CuNi (space group P4/mmm, #123) by PET-OMat-S (machine-learned potential) -> E_form 0.01 eV per atom
cubic CaZrO3 by r²SCAN -> calculated lowest direct band-gap energy E_dir 4.221 eV
FeNiB2 (space group Amm2), -0.5% biaxial strain in the (001) plane by PBEsol -> total magnetic moment per atom 0.23 μB/atom
Ga3PAs2 (space group P3m1, #156) by GFN1-xTB (tight binding) -> mean atomic volume 23.5 Å³/atom
LiOH (space group P4/nmm, #129) by LDA -> static dielectric constant ε_0 9.6
CeNO4 (space group Cmcm, #63) by PBE -> calculated VBM–CBM gap 0.00 eV
HfVO4 (space group P-4m2, #115) by PBE (remark: doubtful: it includes the strain energy of another functional's geometry) -> E_form -2.77 eV per atom
ordered Ti0.5Hf0.5Si2 (space group F222, #22), lattice parameters set to TiTaSi4 values by r²SCAN -> N(E) within ~0.2 eV of E_F 0.308 states/eV per atom
InGaAlN3 (space group Cc, #9) by PET-OMAD-S (machine-learned potential) -> shear modulus (VRH average) 85.52 GPa, isotropic Young's modulus in the Voigt–Reuss–Hill (VRH) scheme 219.3 GPa
Ta2NbCN2 (space group Imm2, #44), biaxially strained by +1% in the (001) plane by PET-OMat-S (machine-learned potential) -> total energy per atom referenced to zero strain 4.009 meV atom⁻¹, direction-averaged in-plane stress σ_ip (positive for tension) 5.287 GPa
ZrSn2GeSi2N8 (space group Pm), -3% uniaxial strain along [001] by PBE -> distance from germanium to the furthest atom in its first coordination sphere 1.905 angstrom, avg. transverse strain ε_T 0.862 %
Ba2ScVN4 (space group P4mm, #99) by PET-OMAD-S (machine-learned potential) -> E_form -1.20 eV per atom
Ca2HfSnO6 (space group Fm-3m), at 4.5 GPa by PBE -> electron effective mass 0.36 mₑ
B2 TaW by r²SCAN -> N(E) within ~0.2 eV of E_F 0.713 states/eV per atom, average Fermi velocity 6.906 10⁵ m/s, shear modulus (VRH average) 65.70 GPa, isotropic Young's modulus in the Voigt–Reuss–Hill (VRH) scheme 181.6 GPa, elastic stiffness constant C11 368.0 GPa, elastic stiffness constant C12 201.8 GPa
AlBP2 (space group Pmma, #51) by SCAN (remark: doubtful: it includes the strain energy of another functional's geometry) -> E_form 0.07 eV per atom
CdCu3O4 (space group Pm, #6) by MACE-MPA-0 (machine-learned potential) -> bulk elastic modulus 68 GPa
In2AlN3 (space group Imm2), -3.6% uniaxial strain along [001] by PBEsol -> lowest zone-centre optic mode frequency (negative when imaginary) 113.0 cm⁻¹
ordered Hg0.25Zn0.75S (space group Pm, #6), 4.5 GPa by PBEsol -> lattice parameter a 6.269 angstrom, unit-cell edge length b 3.776 angstrom, unit cell dimension c 6.608 angstrom, density 5.573 g/cm^3, mean nearest-neighbour distance 2.302 angstrom, shortest bond length from Zn to its first coordination sphere 2.255 angstrom
Ba2AlNbO6 (space group P4/mmm) by PBEsol+U (remark: doubtful: the gap is so narrow that the bands may be inverted) -> hole effective mass m_h* harmonically averaged over directions 1.317 mₑ
PtS (space group P42/mmc) by PBEsol -> lattice parameter a 3.473 angstrom, unit cell dimension c 6.069 angstrom, density 10.30 g/cm^3, mean nearest-neighbour distance 2.306 angstrom, shortest bond length from Pt to its first coordination sphere 2.306 angstrom, distance from platinum to the furthest atom in its first coordination sphere 2.306 angstrom [experimental value: a = 3.47, c = 6.11 Å (X-ray powder diffraction), density 10.25 g/cm³]
AlB3N2P2, 2D sheet by SCAN -> E_vac − E_CBM 3.55 eV
ReSeO6 (space group P6/mmm, #191) by PBEsol -> mean atomic volume 14.7 Å³/atom
Ta5W2C7 (space group R-3m), +1.5% biaxial strain in the (0001) plane by r²SCAN -> lattice parameter a 3.184 angstrom, unit cell dimension c 53.10 angstrom, density 14.50 g/cm^3, mean nearest-neighbour distance 2.219 angstrom, shortest bond length from W to its first coordination sphere 2.176 angstrom, distance from tungsten to the furthest atom in its first coordination sphere 2.240 angstrom
hcp Hf (space group P63/mmc), +2% uniaxial strain along [11-20] by r²SCAN -> avg. transverse strain ε_T -0.549 %
Ti2Ag (space group I4/mmm, #139), 1.5 GPa by PBEsol -> N(E) within ~0.2 eV of E_F 0.724 states/eV per atom, average Fermi velocity 3.268 10⁵ m/s
ordered CdS0.75Se0.25 (space group Pmm2, #25), biaxially strained by +0.8% in the (001) plane by MACE-MPA-0 (machine-learned potential) -> total energy per atom referenced to zero strain 0.368 meV atom⁻¹, direction-averaged in-plane stress σ_ip (positive for tension) 0.267 GPa
ordered In0.125Ga0.625Al0.25N (space group I-4m2, #119), biaxially strained by +1% in the (001) plane by PBEsol -> mean atomic volume 11.7 Å³/atom
Ga2Te3 (space group R-3m, #166) by PBE+D3(BJ) -> mean atomic volume 25.8 Å³/atom
HfTiO2 (space group P-6) by PBEsol -> E_form -2.85 eV per atom
WRe3Se3Te5 (space group P3m1, #156) by vdW-DF-C09 -> N(E) within ~0.4 eV of E_F 0.650 states/eV per atom, spin polarization ratio near the Fermi energy 1.87 %, largest atomic spin magnetic moment 0.125 μB
Y3Rh2Ni2Ge4 (space group Immm, #71) by PBE -> mean atomic volume 18.4 Å³/atom
Bi2OTe2 (space group P4/nmm, #129), lattice parameters set to Bi2OSe2 values by r2SCAN+D3(BJ) -> mean nearest-neighbour distance 2.618 angstrom, average distance from the Te site to its first coordination shell 2.878 angstrom